1. Al<sub>5</sub>BGa<sub>2</sub>N<sub>8</sub> (P3m1): MACE-MPA-0 (machine-learned potential) energy of formation -1.06 eV/atom
2. GaIn<sub>5</sub>Se<sub>4</sub>Te<sub>2</sub>, 2D sheet, +3% in-plane biaxial strain: LAK theoretical smallest direct gap 1.716 eV
3. HfO<sub>6</sub>SnSr<sub>2</sub> (I4/m): DFT (PBEsol) (remark: without LO-TO splitting) top optical phonon 787 cm-1
4. Heusler Rh2CuSn (Fm-3m), +2.4% biaxial strain in the (001) plane: DFT (PBEsol) density of states within about 0.2 eV of the Fermi level 0.378 states/eV per atom, mean Fermi velocity 5.332 10⁵ m/s, energy relative to the unstrained cell 9.745 meV/atom, mean in-plane stress, positive in tension 4.487 GPa
5. ordered Zr<sub>0.5</sub>Ti<sub>0.5</sub>O<sub>2</sub> (I-4m2): r2SCAN meta-GGA energy of formation -3.52 eV/atom; vs measured: Zr0.5Ti0.5O2 (Pbcn): formation enthalpy -3.4964 eV/atom (298 K)
6. Co<sub>4</sub>Fe<sub>5</sub>Ni (P4/mmm), biaxial ε<sub>∥</sub> = +0.5%, (001) plane: EAM (force field) volume 11.4 Å³/atom
7. RhAg2Cu2Al5 (Cm): SevenNet-l3i5 (machine-learned potential) (remark: without LO-TO splitting) top optical phonon 348 cm-1
8. Pt2PdNiSi4 (Pm), -1.5% biaxial strain in the (001) plane: PW91 theoretical band gap 0.00 eV
9. rutile F<sub>2</sub>Zn (P4<sub>2</sub>/mnm), +1.6% [100] uniaxial strain: DFT (PBEsol) volume 11.7 Å³/atom; vs measured: unstrained F2Zn (P42/mnm): volume 11.56 Å³/atom (diffraction)
10. AsBrCa<sub>2</sub> (P-6m2): PET-OMat-S (machine-learned potential) (remark: without LO-TO splitting) top optical phonon 205 cm-1
11. CaCu<sub>2</sub>O<sub>8</sub>Sb<sub>2</sub>Sr<sub>2</sub> (I4/mmm): DFT-LDA volume 13.3 Å³/atom
12. ordered Cd<sub>0.75</sub>Zn<sub>0.25</sub>Se (Pc): r2SCAN meta-GGA density 5.474 g/cm³, mean distance to the nearest neighbour 2.555 Å, lattice constant a 6.963 Å, lattice constant b 8.524 Å, lattice constant c 7.345 Å, β of the conventional cell 90.02 °
13. tetragonal rutile O<sub>2</sub>Sn, biaxial ε<sub>∥</sub> = -1.2%, (110) plane: r2SCAN+D3(BJ) theoretical smallest direct gap 2.092 eV; vs measured: unstrained O2Sn (P42/mnm): band gap 3.5 eV (approximate)
14. RuCu (Pm-3m), on the lattice of RuAl: PET-OMat-S (machine-learned potential) bulk modulus 159 GPa
15. ClGe<sub>2</sub>N, 2D sheet, +2% in-plane biaxial strain: SCAN electron affinity 4.02 eV
16. CaCdO<sub>6</sub>Si<sub>2</sub> (C2/c): DFT (PBEsol) hole mass (harmonic mean over directions) 2.215 m_e, shear modulus (Hill average) 39.33 GPa, Young's modulus (Hill average) 103.8 GPa, Poisson's ratio (Hill average) 0.320, longitudinal speed of sound in a polycrystal 5.970 km/s